DFT results

rhombohedral Y2Co7 (R-3m) by r2SCAN -> theoretical energy gap 0.00 eV
tetragonal CoNiSi4 (P4/mmm) by r2SCAN -> average vacancy-set energy 1.94 eV
orthorhombic silver selenate (Ag2SeO4) (Fddd) by r2SCAN -> modulus of rigidity 8 GPa, Young's modulus of elasticity 23 GPa
Cd2ZnTe3 (Cc) by r²SCAN+rVV10 -> total magnetic moment per atom 0.00 μB per atom
hexagonal Ti2InN (P63/mmc) by r²SCAN+rVV10 -> elongation of the Wulff polyhedron 1.22, Wulff shape flatness 1, area fraction of the dominant facet family in the Wulff shape 42 %, area-weighted mean surface energy from the Wulff construction 1.913 J/m^2, ΔEf (5 nm particle) -1.041 eV per atom, sphericity of the equilibrium crystal shape 0.93
CaPtCd (Pnma), (112) surface by r2SCAN -> surface energy σ 0.90 J/m^2
Ba2CeO4 (Pbam) by r2SCAN -> total magnetic moment per atom 0.00 μB per atom
monoclinic magnesium niobate (MgNb2O6) (C2/m) by r2SCAN -> cell volume per atom 12.4 Å^3/atom; vs experimental value: MgNb2O6 (Pbcn): volume 11.31 Å³/atom (diffraction)
UPt8 (I4/mmm) by r2SCAN -> modulus of rigidity 50 GPa, Young's modulus of elasticity 141 GPa
ZnBeS2 (R3m) by HSE06+D3 -> cell volume per atom 16.5 Å^3/atom
triclinic KSbSe2 (P-1) by r²SCAN+rVV10 -> D_calc 4.38 g/cm^3, formation energy ΔEcp relative to the most competing phases -19 meV atom⁻¹, cohesive energy per atom 3.09 eV per atom
cubic indium phosphide (F-43m), (210) facet by r²SCAN+rVV10 -> surface energy σ 1.06 J/m^2; vs experimental value: InP (F-43m): surface energy 0.86 J/m² (single crystal, (110) face, indentation bend fracture)